Relaxed structures from a DFT study of interstitial Fe in GeSi (F-43m)

They can include metastable forms and reference structures, such as a clean host or a free molecule. Learned potentials proposed many of the starting structures, and made any amorphous part.

A periodic cell (FeGe27Si27, charge +4, net moment 4 μB), relaxed in HSE06 with forces of up to 0.11 eV/Å left:
55
Lattice="-8.3202 0 8.3202 0 8.3202 8.3202 -8.3202 8.3202 0" pbc="T T T"
Ge -0.073 0.067 0.069
Ge -2.752 2.751 0.051
Ge -5.573 5.549 0.062
Ge -2.733 0.066 2.727
Ge -0.061 2.742 2.738
Ge -5.558 2.776 2.799
Ge -8.329 5.548 2.79
Ge -2.795 5.543 2.799
Ge -5.564 8.311 2.794
Si -4.178 4.135 4.182
Si -6.944 6.9 4.175
Si -9.714 9.691 4.203
Ge -11.055 5.547 5.549
Ge -5.559 0.014 5.562
Ge -8.319 2.775 5.562
Ge -2.795 2.775 5.562
Ge -0.056 5.547 5.573
Ge -5.558 5.551 5.562
Ge -8.327 8.311 5.556
Ge -2.789 8.311 5.567
Ge -5.559 11.032 5.56
Si -6.937 4.135 6.942
Si -4.172 6.901 6.947
Si -9.709 6.925 6.963
Si -12.477 9.682 6.962
Si -6.964 9.666 6.966
Si -9.73 12.437 6.969
Ge -5.557 2.774 8.325
Ge -8.32 5.543 8.325
Ge -2.788 5.548 8.332
Ge -11.102 8.319 8.339
Ge -5.553 8.311 8.329
Ge -8.338 11.084 8.34
Si -9.722 4.172 9.717
Si -12.478 6.925 9.73
Si -6.958 6.926 9.715
Si -15.236 9.691 9.727
Si -9.72 9.678 9.72
Si -4.203 9.696 9.711
Si -12.471 12.438 9.71
Si -6.966 12.436 9.733
Si -9.719 15.21 9.721
Ge -5.546 5.547 11.066
Ge -8.337 8.322 11.103
Ge -11.1 11.084 11.103
Si -12.411 15.274 12.432
Si -9.725 6.926 12.481
Si -12.473 9.666 12.476
Si -6.959 9.682 12.48
Si -15.294 12.4 12.47
Si -9.705 12.435 12.474
Fe -13.895 13.902 13.865
Si -9.729 9.697 15.239
Si -12.474 12.423 15.284
Si -15.333 15.275 15.346

A periodic cell (FeGe27Si27, charge +3, net moment 3 μB), relaxed in HSE06 with forces of up to 0.14 eV/Å left:
55
Lattice="-8.3202 0 8.3202 0 8.3202 8.3202 -8.3202 8.3202 0" pbc="T T T"
Ge -2.752 2.768 0.027
Ge -0.065 0.08 0.058
Ge -5.562 5.555 0.055
Ge -2.721 0.08 2.713
Ge -0.045 2.756 2.73
Ge -5.542 2.782 2.785
Ge -8.313 5.547 2.784
Ge -2.782 5.545 2.787
Ge -5.552 8.307 2.786
Si -4.165 4.154 4.169
Si -6.93 6.915 4.168
Si -9.696 9.704 4.195
Ge -5.549 0.05 5.549
Ge -2.78 2.782 5.545
Ge -11.042 5.553 5.537
Ge -8.314 8.307 5.546
Ge -8.314 2.782 5.556
Ge -5.548 5.543 5.55
Ge -0.038 5.556 5.562
Ge -2.781 8.306 5.556
Ge -5.549 11.026 5.55
Si -6.929 4.154 6.933
Si -4.166 6.914 6.932
Si -9.7 6.943 6.955
Si -12.461 9.704 6.957
Si -6.952 9.679 6.955
Si -9.713 12.45 6.955
Ge -5.552 2.782 8.317
Ge -8.312 5.544 8.316
Ge -2.782 5.548 8.316
Ge -11.086 8.325 8.333
Ge -5.542 8.306 8.317
Ge -8.32 11.085 8.327
Si -9.715 4.185 9.703
Si -12.464 6.943 9.719
Si -6.952 6.942 9.707
Si -15.222 9.704 9.721
Si -9.709 9.708 9.709
Si -4.193 9.711 9.693
Si -12.464 12.45 9.706
Si -6.952 12.451 9.721
Si -9.708 15.209 9.71
Ge -5.535 5.558 11.06
Ge -8.33 8.328 11.089
Ge -11.092 11.085 11.098
Si -12.403 15.285 12.433
Si -9.711 6.942 12.467
Si -12.463 9.68 12.467
Si -6.955 9.706 12.463
Si -15.271 12.408 12.469
Si -9.696 12.451 12.465
Fe -13.891 13.95 13.849
Si -9.725 9.711 15.225
Si -12.48 12.45 15.257
Si -15.309 15.286 15.332

A periodic cell (FeGe27Si27, charge -1, net moment 1 μB), relaxed in HSE06:
55
Lattice="-8.3202 0 8.3202 0 8.3202 8.3202 -8.3202 8.3202 0" pbc="T T T"
Ge -2.771 2.764 0.005
Ge -5.552 5.54 0.028
Ge -0.009 2.762 2.769
Ge -5.553 8.313 2.775
Si -4.158 4.163 4.159
Si -6.936 6.931 4.164
Si -9.71 9.715 4.162
Ge -11.079 5.542 5.543
Ge -5.548 5.533 5.549
Ge -8.324 8.315 5.547
Ge -5.546 0.02 5.552
Ge -2.773 8.314 5.552
Ge -11.089 11.091 5.551
Ge -5.547 11.054 5.55
Ge -8.335 13.86 5.557
Si -6.939 4.165 6.939
Si -9.714 6.946 6.931
Si -4.162 6.931 6.937
Si -12.483 9.721 6.935
Si -6.936 9.702 6.938
Si -9.701 12.484 6.939
Ge -8.329 5.555 8.325
Ge -11.098 8.322 8.319
Ge -5.546 8.313 8.326
Ge -13.87 11.087 8.325
Ge -8.319 11.086 8.324
Ge -11.09 13.857 8.326
Ge -8.335 16.632 8.333
Si -9.71 4.172 9.709
Si -12.483 6.946 9.708
Si -6.934 6.943 9.712
Si -15.255 9.712 9.706
Si -9.708 9.713 9.711
Si -4.162 9.712 9.711
Si -12.479 12.481 9.711
Si -6.937 12.482 9.71
Si -9.709 15.264 9.71
Ge -5.543 5.537 11.074
Ge -11.089 5.555 11.094
Ge -8.316 8.321 11.101
Ge -11.095 11.088 11.099
Ge -5.548 11.085 11.094
Ge -8.326 13.858 11.094
Ge -11.083 16.633 11.087
Si -9.701 6.945 12.487
Si -12.481 9.702 12.48
Si -6.933 9.72 12.487
Si -15.256 12.473 12.477
Si -9.713 12.486 12.481
Si -12.495 15.281 12.486
Ge -8.327 11.09 13.869
Fe -13.866 13.806 13.874
Si -9.707 9.715 15.256
Si -12.483 12.479 15.26
Si -15.242 15.281 15.255

A periodic cell (FeGe27Si27, charge +1, net moment 3 μB), relaxed in DD-RSH-CAM:
55
Lattice="-8.3202 0 8.3202 0 8.3202 8.3202 -8.3202 8.3202 0" pbc="T T T"
Ge -0.046 0.07 0.047
Ge -2.756 2.76 0.024
Ge -5.565 5.55 0.044
Ge -2.73 0.069 2.732
Ge -5.555 2.769 2.785
Ge -0.021 2.763 2.755
Ge -2.781 5.538 2.784
Ge -5.551 8.307 2.78
Si -4.165 4.158 4.167
Si -6.934 6.927 4.164
Si -9.695 9.726 4.187
Ge -8.312 2.768 5.543
Ge -11.054 5.548 5.534
Ge -5.549 5.537 5.55
Ge -8.319 8.306 5.547
Ge -0.042 5.549 5.566
Ge -2.778 8.306 5.553
Ge -5.548 11.029 5.551
Ge -11.104 11.089 5.556
Si -6.931 4.158 6.933
Si -9.703 6.943 6.947
Si -4.161 6.925 6.935
Si -12.476 9.693 6.941
Si -6.948 9.692 6.95
Si -9.715 12.467 6.952
Ge -8.315 5.539 8.316
Ge -11.093 8.311 8.326
Ge -5.545 8.305 8.319
Ge -13.861 11.088 8.313
Ge -8.325 11.079 8.326
Ge -11.092 13.863 8.326
Si -9.709 4.183 9.709
Si -12.471 6.942 9.717
Si -6.946 6.943 9.703
Si -15.23 9.726 9.722
Si -9.709 9.703 9.71
Si -4.188 9.724 9.698
Si -12.465 12.466 9.703
Si -6.952 12.468 9.717
Si -9.707 15.256 9.71
Ge -5.529 5.551 11.056
Ge -8.325 8.312 11.094
Ge -11.092 11.078 11.094
Ge -8.325 13.864 11.096
Si -12.401 15.292 12.406
Si -9.715 6.943 12.473
Si -12.469 9.693 12.471
Si -6.941 9.695 12.477
Si -15.266 12.458 12.47
Si -9.702 12.466 12.468
Fe -13.866 13.899 13.873
Ge -13.87 16.627 13.869
Si -9.721 9.726 15.231
Si -12.47 12.458 15.269
Si -15.335 15.291 15.335

A periodic cell (FeGe27Si27, net moment 4 μB), relaxed in DD-RSH-CAM with forces of up to 0.11 eV/Å left:
55
Lattice="-8.3202 0 8.3202 0 8.3202 8.3202 -8.3202 8.3202 0" pbc="T T T"
Ge -0.018 0.011 0.016
Ge -2.741 2.752 0.017
Ge -5.556 5.537 0.05
Ge -2.719 0.047 2.719
Ge -0.015 2.753 2.742
Ge -2.777 5.544 2.781
Ge -5.553 8.308 2.777
Si -4.162 4.158 4.163
Si -6.937 6.932 4.164
Si -9.697 9.723 4.174
Ge -8.32 2.775 5.546
Ge -11.082 5.538 5.543
Ge -5.548 0.028 5.553
Ge -5.549 5.538 5.552
Ge -0.041 5.537 5.558
Ge -8.326 8.309 5.552
Ge -2.775 8.308 5.554
Ge -5.555 11.024 5.556
Ge -11.092 11.088 5.554
Si -6.937 4.166 6.938
Si -9.718 6.943 6.936
Si -4.162 6.932 6.94
Si -12.474 9.715 6.943
Si -6.948 9.699 6.948
Si -9.719 12.484 6.951
Ge -5.547 2.773 8.32
Ge -8.321 5.551 8.322
Ge -11.094 8.318 8.323
Ge -5.551 8.31 8.327
Ge -8.328 11.087 8.33
Ge -11.101 13.855 8.333
Si -9.709 4.183 9.71
Si -12.475 6.945 9.716
Si -6.935 6.944 9.717
Si -15.24 9.71 9.703
Si -9.713 9.709 9.715
Si -4.176 9.722 9.698
Si -12.478 12.476 9.718
Si -6.951 12.483 9.721
Si -9.704 15.251 9.704
Ge -8.319 8.318 11.097
Ge -11.094 11.08 11.097
Ge -5.553 11.087 11.095
Ge -13.861 13.856 11.08
Ge -8.332 13.857 11.105
Si -12.416 15.345 12.415
Si -9.712 6.946 12.477
Si -12.474 9.695 12.476
Si -6.939 9.716 12.476
Si -15.288 12.441 12.477
Si -9.719 12.479 12.48
Fe -13.843 13.847 13.852
Si -9.704 9.712 15.241
Si -12.483 12.438 15.297
Si -15.267 15.293 15.273

A periodic cell (FeGe27Si27, charge -1, net moment 3 μB), relaxed in DD-RSH-CAM with forces of up to 0.12 eV/Å left:
55
Lattice="-8.3202 0 8.3202 0 8.3202 8.3202 -8.3202 8.3202 0" pbc="T T T"
Ge -0.026 0.005 0.024
Ge -2.743 2.756 0.012
Ge -5.562 5.531 0.051
Ge -2.706 0.045 2.712
Ge -0.011 2.756 2.745
Ge -2.776 5.545 2.78
Ge -5.55 8.309 2.773
Si -4.163 4.154 4.163
Si -6.935 6.937 4.164
Si -9.695 9.725 4.17
Ge -5.55 0.011 5.553
Ge -5.55 5.534 5.552
Ge -0.041 5.533 5.562
Ge -8.329 8.31 5.554
Ge -2.771 8.309 5.551
Ge -5.556 11.018 5.557
Ge -11.09 11.081 5.554
Si -6.938 4.164 6.938
Si -9.721 6.943 6.929
Si -4.162 6.936 6.94
Si -12.483 9.714 6.935
Si -6.943 9.699 6.946
Si -9.723 12.489 6.949
Ge -8.323 5.555 8.324
Ge -11.097 8.318 8.32
Ge -5.553 8.309 8.332
Ge -13.869 11.088 8.322
Ge -8.328 11.09 8.33
Ge -11.1 13.855 8.335
Si -9.709 4.188 9.71
Si -12.48 6.942 9.713
Si -6.93 6.943 9.721
Si -15.245 9.711 9.703
Si -9.713 9.712 9.716
Si -4.173 9.723 9.698
Si -12.481 12.48 9.717
Si -6.947 12.487 9.726
Si -9.703 15.26 9.706
Ge -8.316 8.318 11.101
Ge -11.093 11.081 11.097
Ge -5.553 11.078 11.094
Ge -13.857 13.853 11.083
Ge -8.332 13.856 11.104
Si -12.422 15.354 12.414
Si -9.711 6.944 12.482
Si -12.479 9.697 12.48
Si -6.932 9.715 12.483
Si -15.285 12.447 12.48
Si -9.716 12.485 12.48
Fe -13.841 13.843 13.849
Ge -8.322 11.09 13.866
Ge -11.084 13.858 13.854
Si -9.704 9.715 15.244
Si -12.487 12.443 15.294
Si -15.263 15.292 15.27

A periodic cell (FeGe27Si27, charge +4), relaxed in DD-RSH-CAM:
55
Lattice="-8.3202 0 8.3202 0 8.3202 8.3202 -8.3202 8.3202 0" pbc="T T T"
Ge -0.062 0.054 0.049
Ge -2.744 2.735 0.063
Ge -5.57 5.559 0.051
Ge -2.732 0.058 2.74
Ge -0.059 2.731 2.73
Ge -5.562 2.774 2.799
Ge -8.328 5.548 2.792
Ge -2.794 5.545 2.8
Ge -5.563 8.311 2.793
Si -4.177 4.134 4.178
Si -6.943 6.904 4.178
Si -9.71 9.69 4.202
Ge -5.556 0.014 5.559
Ge -8.326 2.776 5.562
Ge -2.792 2.776 5.56
Ge -5.559 5.545 5.562
Ge -0.041 5.546 5.564
Ge -11.073 5.551 5.557
Ge -8.319 8.316 5.561
Ge -2.796 8.311 5.56
Ge -5.557 11.056 5.556
Si -6.942 4.133 6.945
Si -4.176 6.906 6.945
Si -9.71 6.929 6.963
Si -12.478 9.681 6.962
Si -6.957 9.684 6.964
Si -9.724 12.443 6.968
Ge -5.558 2.774 8.326
Ge -8.323 5.543 8.325
Ge -2.793 5.548 8.331
Ge -11.098 8.322 8.339
Ge -5.555 8.314 8.329
Ge -8.338 11.086 8.341
Si -9.722 4.174 9.72
Si -12.475 6.927 9.729
Si -6.963 6.929 9.714
Si -15.24 9.682 9.72
Si -9.719 9.682 9.719
Si -4.199 9.689 9.72
Si -12.482 12.443 9.72
Si -6.961 12.441 9.725
Si -9.719 15.215 9.72
Ge -5.553 5.557 11.077
Ge -8.341 8.322 11.103
Ge -11.1 11.085 11.099
Si -15.321 12.395 12.445
Si -12.424 15.286 12.431
Si -9.724 6.927 12.48
Si -12.477 9.678 12.475
Si -6.962 9.68 12.481
Si -9.717 12.441 12.477
Fe -13.874 13.839 13.881
Si -9.731 9.691 15.237
Si -12.445 12.409 15.317
Si -15.328 15.281 15.336

A periodic cell (FeGe27Si27, charge -2), relaxed in DD-RSH-CAM with forces of up to 0.29 eV/Å left:
55
Lattice="-8.3202 0 8.3202 0 8.3202 8.3202 -8.3202 8.3202 0" pbc="T T T"
Ge -2.752 0.025 2.751
Ge -5.546 2.781 2.764
Ge -8.283 5.586 2.763
Si -4.15 4.182 4.152
Si -6.897 6.988 4.16
Si -9.69 9.726 4.164
Ge -5.539 5.558 5.544
Ge -13.856 8.322 5.541
Ge -11.083 11.101 5.549
Ge -8.361 8.268 5.555
Ge -5.698 10.801 5.693
Si -6.921 4.165 6.932
Si -9.735 6.884 6.936
Si -4.156 6.989 6.901
Si -12.47 9.715 6.938
Si -9.699 12.525 6.917
Si -7.082 9.615 7.088
Ge -8.307 0.027 8.301
Ge -8.326 5.513 8.336
Ge -2.765 5.583 8.29
Ge -11.09 8.295 8.316
Ge -13.842 11.098 8.334
Ge -8.347 11.139 8.347
Ge -5.55 8.268 8.365
Si -9.712 4.13 9.711
Si -6.923 6.882 9.746
Si -12.497 6.953 9.709
Si -15.229 9.715 9.717
Si -9.644 9.689 9.654
Si -4.16 9.73 9.689
Si -12.426 12.506 9.694
Si -6.913 12.525 9.697
Si -9.685 15.287 9.685
Ge -10.986 11.063 11.004
Ge -11.078 5.558 11.079
Ge -8.31 8.291 11.098
Ge -13.8 8.378 11.128
Ge -16.603 11.1 11.118
Ge -13.818 13.83 11.127
Si -9.677 12.514 12.436
Si -9.714 6.958 12.498
Si -6.932 9.716 12.474
Si -12.47 9.911 12.451
Si -12.459 15.297 12.462
Si -15.209 12.436 12.55
Fe -12.747 12.234 12.767
Ge -11.139 8.385 13.794
Ge -8.323 11.1 13.849
Ge -11.111 13.841 13.824
Ge -16.616 13.861 13.845
Si -9.72 9.717 15.222
Si -12.547 12.441 15.192
Si -15.249 15.268 15.246
Ge -11.118 11.106 16.595
Ge -13.844 13.859 16.608

A periodic cell (FeGe27Si27, charge -2, net moment 2 μB), relaxed in DD-RSH-CAM with forces of up to 0.18 eV/Å left:
55
Lattice="-8.3202 0 8.3202 0 8.3202 8.3202 -8.3202 8.3202 0" pbc="T T T"
Ge -0.019 2.753 2.765
Ge -5.558 8.303 2.762
Si -4.159 4.174 4.157
Si -6.944 6.94 4.155
Si -9.713 9.7 4.156
Ge -5.552 5.548 5.547
Ge -0.006 5.54 5.546
Ge -8.304 8.33 5.541
Ge -2.802 8.314 5.526
Ge -11.091 11.086 5.548
Ge -5.627 10.966 5.598
Ge -10.952 5.663 5.653
Si -6.935 4.155 6.931
Si -4.159 6.941 6.933
Si -12.479 9.701 6.932
Si -9.709 12.504 6.933
Si -9.608 7.052 7.046
Si -7.002 9.659 7.042
Ge -8.299 5.51 8.348
Ge -5.524 8.302 8.343
Ge -0.021 8.318 8.298
Ge -13.865 11.074 8.312
Ge -8.321 11.108 8.326
Ge -11.099 13.855 8.322
Ge -11.102 8.341 8.358
Si -9.724 4.148 9.695
Si -12.493 6.938 9.695
Si -6.954 6.978 9.699
Si -15.266 9.707 9.695
Si -9.612 9.678 9.667
Si -4.149 9.717 9.707
Si -12.466 12.458 9.693
Si -6.924 12.509 9.7
Si -9.711 15.253 9.699
Ge -5.599 5.52 11.045
Ge -11.096 5.548 11.082
Ge -8.306 8.304 11.123
Ge -11.045 11.007 11.053
Ge -5.551 11.086 11.089
Ge -8.329 13.858 11.086
Ge -11.093 16.618 11.09
Si -9.718 6.941 12.482
Si -12.508 9.722 12.459
Si -6.923 9.709 12.491
Si -15.289 12.451 12.498
Si -9.712 12.512 12.484
Si -12.459 15.246 12.492
Fe -12.461 12.496 12.571
Ge -8.326 11.089 13.856
Ge -13.857 16.62 13.869
Si -9.731 9.721 15.23
Si -12.491 12.504 15.196
Si -15.261 15.263 15.246
Ge -11.12 11.097 16.607
Ge -13.864 13.858 16.606

A periodic cell (FeGe27Si27, charge +3, net moment 5 μB), relaxed in DD-RSH-CAM with forces of up to 0.10 eV/Å left:
55
Lattice="-8.3202 0 8.3202 0 8.3202 8.3202 -8.3202 8.3202 0" pbc="T T T"
Ge -0.066 0.07 0.063
Ge -2.724 2.734 0.056
Ge -5.555 5.553 0.051
Ge -2.717 0.069 2.711
Ge -0.066 2.725 2.711
Ge -5.548 2.783 2.789
Ge -2.785 5.548 2.791
Ge -8.317 5.55 2.781
Ge -5.553 8.313 2.784
Si -4.167 4.155 4.173
Si -6.932 6.918 4.166
Si -9.707 9.706 4.194
Ge -8.308 2.781 5.55
Ge -11.045 5.552 5.544
Ge -8.315 8.313 5.545
Ge -5.55 11.038 5.548
Ge -5.547 0.03 5.552
Ge -2.784 2.781 5.552
Ge -0.044 5.548 5.556
Ge -5.547 5.553 5.551
Ge -2.779 8.312 5.554
Si -6.926 4.155 6.931
Si -4.162 6.918 6.935
Si -9.698 6.946 6.956
Si -12.465 9.706 6.953
Si -6.954 9.685 6.955
Si -9.718 12.458 6.955
Ge -5.546 2.781 8.314
Ge -8.306 5.548 8.313
Ge -2.779 5.549 8.319
Ge -11.09 8.329 8.329
Ge -5.544 8.311 8.317
Ge -8.325 11.092 8.327
Si -9.711 4.198 9.707
Si -12.463 6.946 9.72
Si -6.95 6.946 9.706
Si -15.222 9.707 9.711
Si -9.708 9.703 9.71
Si -4.197 9.711 9.704
Si -12.463 12.457 9.701
Si -6.954 12.457 9.72
Si -9.709 15.224 9.709
Ge -5.541 5.549 11.055
Ge -8.326 8.33 11.093
Ge -11.091 11.091 11.093
Si -15.309 12.396 12.43
Si -12.394 15.314 12.413
Si -9.712 6.945 12.468
Si -12.462 9.685 12.465
Si -6.949 9.704 12.469
Si -9.697 12.456 12.466
Fe -13.884 13.896 13.854
Si -9.714 9.711 15.223
Si -12.438 12.42 15.298
Si -15.329 15.315 15.342

A periodic cell (FeGe27Si27, charge +2, net moment 2 μB), relaxed in DD-RSH-CAM with forces of up to 0.12 eV/Å left:
55
Lattice="-8.3202 0 8.3202 0 8.3202 8.3202 -8.3202 8.3202 0" pbc="T T T"
Ge -2.77 2.763 0.032
Ge -0.067 0.078 0.068
Ge -5.585 5.548 0.058
Ge -2.738 0.076 2.74
Ge -0.029 2.767 2.769
Ge -2.793 5.53 2.795
Ge -5.564 8.297 2.791
Si -4.177 4.139 4.178
Si -6.945 6.906 4.176
Si -9.701 9.71 4.199
Ge -11.057 5.544 5.536
Ge -5.559 5.531 5.56
Ge -0.056 5.547 5.586
Ge -8.329 8.3 5.555
Ge -2.79 8.296 5.566
Ge -5.558 11.022 5.56
Ge -11.114 11.084 5.565
Si -6.94 4.139 6.942
Si -4.174 6.904 6.947
Si -9.71 6.924 6.957
Si -12.486 9.677 6.953
Si -6.959 9.672 6.961
Si -9.729 12.446 6.968
Ge -8.325 5.53 8.325
Ge -11.103 8.303 8.335
Ge -5.553 8.298 8.33
Ge -13.876 11.082 8.325
Ge -8.336 11.07 8.338
Ge -11.102 13.862 8.338
Si -9.72 4.166 9.719
Si -12.481 6.924 9.728
Si -6.957 6.923 9.71
Si -15.241 9.709 9.739
Si -9.719 9.682 9.72
Si -4.199 9.708 9.705
Si -12.472 12.443 9.708
Si -6.966 12.447 9.731
Si -9.721 15.238 9.724
Ge -5.531 5.547 11.06
Ge -8.334 8.303 11.103
Ge -11.101 11.07 11.103
Ge -5.563 11.084 11.116
Ge -8.336 13.863 11.105
Si -12.405 15.268 12.41
Si -9.727 6.924 12.482
Si -12.477 9.671 12.479
Si -6.954 9.678 12.487
Si -15.269 12.448 12.487
Si -9.707 12.444 12.474
Ge -8.324 11.082 13.879
Fe -13.877 13.915 13.892
Ge -13.884 16.623 13.883
Si -9.738 9.708 15.241
Si -12.486 12.449 15.27
Si -15.359 15.275 15.358

A periodic cell (FeGe27Si27, charge +2, net moment 4 μB), relaxed in DD-RSH-CAM:
55
Lattice="-8.3202 0 8.3202 0 8.3202 8.3202 -8.3202 8.3202 0" pbc="T T T"
Ge -0.067 0.046 0.067
Ge -2.736 2.718 0.066
Ge -5.56 5.536 0.064
Ge -2.734 0.045 2.733
Ge -0.067 2.718 2.732
Ge -2.794 5.527 2.797
Ge -5.563 8.291 2.796
Si -4.175 4.149 4.178
Si -6.942 6.914 4.178
Si -9.713 9.7 4.203
Ge -5.56 0.033 5.56
Ge -11.055 5.534 5.56
Ge -5.559 5.523 5.561
Ge -0.057 5.535 5.559
Ge -8.325 8.291 5.557
Ge -2.793 8.291 5.565
Ge -5.559 11.012 5.56
Ge -11.109 11.083 5.559
Si -6.942 4.15 6.944
Si -4.176 6.914 6.944
Si -9.71 6.944 6.965
Si -12.475 9.708 6.965
Si -6.962 9.682 6.963
Si -9.725 12.458 6.963
Ge -8.324 5.527 8.325
Ge -11.099 8.311 8.34
Ge -5.555 8.291 8.326
Ge -13.88 11.084 8.33
Ge -8.333 11.073 8.335
Ge -11.111 13.852 8.329
Si -9.721 4.188 9.719
Si -12.474 6.945 9.73
Si -6.964 6.944 9.712
Si -15.236 9.7 9.727
Si -9.721 9.708 9.719
Si -4.204 9.701 9.715
Si -12.477 12.458 9.714
Si -6.962 12.456 9.728
Si -9.719 15.221 9.722
Ge -5.559 5.536 11.062
Ge -8.341 8.313 11.098
Ge -11.105 11.073 11.106
Ge -5.559 11.083 11.113
Ge -8.327 13.851 11.114
Si -15.311 12.395 12.449
Si -12.42 15.304 12.43
Si -9.726 6.945 12.475
Si -12.476 9.682 12.478
Si -6.966 9.707 12.475
Si -9.712 12.456 12.478
Ge -8.328 11.083 13.883
Fe -13.88 13.89 13.883
Si -9.727 9.702 15.238
Si -12.449 12.404 15.31
Si -15.333 15.306 15.34

A periodic cell (FeGe27Si27, charge +4, net moment 4 μB), relaxed in DD-RSH-CAM:
55
Lattice="-8.3202 0 8.3202 0 8.3202 8.3202 -8.3202 8.3202 0" pbc="T T T"
Ge -0.07 0.062 0.067
Ge -2.739 2.736 0.062
Ge -5.564 5.549 0.066
Ge -2.735 0.061 2.729
Ge -0.069 2.731 2.73
Ge -5.561 2.779 2.799
Ge -8.327 5.546 2.794
Ge -2.796 5.545 2.8
Ge -5.562 8.309 2.796
Si -4.176 4.136 4.18
Si -6.943 6.901 4.178
Si -9.716 9.69 4.203
Ge -5.559 0.03 5.561
Ge -8.321 2.779 5.56
Ge -2.795 2.777 5.564
Ge -11.053 5.547 5.557
Ge -5.558 5.545 5.561
Ge -0.059 5.548 5.565
Ge -8.326 8.31 5.557
Ge -2.792 8.309 5.565
Ge -5.559 11.029 5.561
Si -6.939 4.136 6.943
Si -4.174 6.901 6.945
Si -9.709 6.927 6.964
Si -12.479 9.686 6.961
Si -6.964 9.668 6.965
Si -9.725 12.441 6.964
Ge -5.556 2.778 8.325
Ge -8.32 5.545 8.324
Ge -2.791 5.544 8.329
Ge -11.102 8.323 8.338
Ge -5.556 8.309 8.327
Ge -8.337 11.085 8.339
Si -9.722 4.178 9.718
Si -12.476 6.927 9.731
Si -6.961 6.928 9.713
Si -15.235 9.69 9.724
Si -9.719 9.68 9.721
Si -4.206 9.694 9.714
Si -12.475 12.441 9.715
Si -6.964 12.44 9.73
Si -9.72 15.211 9.721
Ge -5.555 5.549 11.062
Ge -8.335 8.324 11.104
Ge -11.1 11.085 11.103
Si -15.315 12.38 12.446
Si -12.406 15.291 12.423
Si -9.726 6.928 12.479
Si -12.474 9.668 12.476
Si -6.96 9.688 12.481
Si -9.71 12.44 12.476
Fe -13.89 13.882 13.87
Si -9.726 9.694 15.236
Si -12.449 12.398 15.31
Si -15.34 15.292 15.352

A periodic cell (FeGe27Si27, charge +3, net moment 3 μB), relaxed in DD-RSH-CAM:
55
Lattice="-8.3202 0 8.3202 0 8.3202 8.3202 -8.3202 8.3202 0" pbc="T T T"
Ge -2.733 2.744 0.047
Ge -0.06 0.072 0.056
Ge -5.55 5.555 0.056
Ge -2.724 0.071 2.718
Ge -0.056 2.74 2.72
Ge -5.548 2.783 2.786
Ge -8.316 5.547 2.782
Ge -2.784 5.547 2.788
Ge -5.551 8.309 2.787
Si -4.163 4.154 4.168
Si -6.931 6.916 4.167
Si -9.701 9.706 4.194
Ge -5.549 0.045 5.549
Ge -11.042 5.553 5.549
Ge -8.312 8.309 5.547
Ge -5.548 11.028 5.55
Ge -8.313 2.782 5.55
Ge -2.781 2.782 5.551
Ge -5.548 5.541 5.551
Ge -0.046 5.555 5.552
Ge -2.784 8.308 5.553
Si -6.931 4.154 6.934
Si -4.164 6.915 6.934
Si -9.698 6.947 6.955
Si -12.464 9.705 6.953
Si -6.952 9.686 6.954
Si -9.711 12.458 6.952
Ge -5.547 2.781 8.316
Ge -8.311 5.547 8.314
Ge -2.779 5.545 8.318
Ge -11.088 8.327 8.33
Ge -5.545 8.308 8.313
Ge -8.324 11.087 8.328
Si -9.712 4.193 9.705
Si -12.463 6.947 9.721
Si -6.952 6.946 9.703
Si -15.223 9.706 9.717
Si -9.708 9.704 9.71
Si -4.196 9.709 9.7
Si -12.466 12.458 9.707
Si -6.95 12.458 9.716
Si -9.708 15.226 9.71
Ge -5.546 5.556 11.052
Ge -8.327 8.328 11.091
Ge -11.091 11.087 11.094
Si -15.299 12.394 12.44
Si -12.394 15.306 12.414
Si -9.715 6.947 12.466
Si -12.464 9.686 12.466
Si -6.952 9.706 12.467
Si -9.702 12.458 12.467
Fe -13.884 13.919 13.856
Si -9.719 9.71 15.223
Si -12.445 12.418 15.292
Si -15.327 15.307 15.343

A periodic cell (FeGe27Si27, charge -1, net moment 1 μB), relaxed in DD-RSH-CAM with forces of up to 0.12 eV/Å left:
55
Lattice="-8.3202 0 8.3202 0 8.3202 8.3202 -8.3202 8.3202 0" pbc="T T T"
Ge -0.066 0.054 0.046
Ge -2.765 2.75 0.033
Ge -5.556 5.54 0.029
Ge -2.753 0.02 2.751
Ge -0.046 2.755 2.76
Ge -5.546 8.31 2.773
Si -4.159 4.165 4.162
Si -6.934 6.934 4.159
Si -9.715 9.706 4.174
Ge -11.056 5.541 5.536
Ge -5.546 5.543 5.549
Ge -8.32 8.31 5.547
Ge -2.772 8.3 5.545
Ge -5.549 0.019 5.56
Ge -5.536 11.027 5.553
Ge -11.092 11.089 5.553
Ge -8.328 13.858 5.57
Si -6.928 4.157 6.927
Si -9.708 6.949 6.941
Si -4.155 6.93 6.936
Si -12.482 9.717 6.939
Si -6.946 9.69 6.948
Si -9.699 12.483 6.938
Ge -8.315 5.542 8.313
Ge -11.098 8.325 8.325
Ge -5.546 8.307 8.325
Ge -13.87 11.086 8.326
Ge -8.322 11.078 8.324
Ge -11.084 13.86 8.32
Si -9.716 4.186 9.701
Si -12.478 6.943 9.704
Si -6.944 6.95 9.705
Si -15.247 9.724 9.721
Si -9.7 9.707 9.71
Si -4.17 9.71 9.707
Si -12.47 12.479 9.698
Si -6.946 12.485 9.703
Si -9.715 15.257 9.714
Ge -5.542 5.535 11.055
Ge -11.092 5.551 11.095
Ge -8.313 8.321 11.108
Ge -11.093 11.089 11.095
Ge -5.55 11.091 11.094
Ge -8.317 13.862 11.089
Si -15.261 12.424 12.442
Si -9.697 6.936 12.485
Si -12.469 9.701 12.474
Si -6.934 9.721 12.488
Si -9.699 12.48 12.471
Si -12.465 15.292 12.456
Ge -8.321 11.086 13.867
Fe -13.884 13.829 13.893
Si -9.735 9.729 15.238
Si -12.438 12.452 15.262
Si -15.306 15.332 15.328
